rhombohedral LaAlO₃ (R-3c)
functional: PET-OMat-S (machine-learned potential)
shear modulus (Hill average): 115.2 GPa
Young's modulus (Hill average): 284.9 GPa
elastic constant C11: 343.1 GPa
elastic constant C12: 108.2 GPa
elastic constant C13: 87.42 GPa
elastic constant C33: 373.3 GPa
experimental value: C11 = 337 GPa (Brillouin scattering and ultrasound), C12 = 151 GPa (Brillouin scattering and ultrasound), C13 = 93 GPa (Brillouin scattering and ultrasound), C33 = 411 GPa (Brillouin scattering and ultrasound)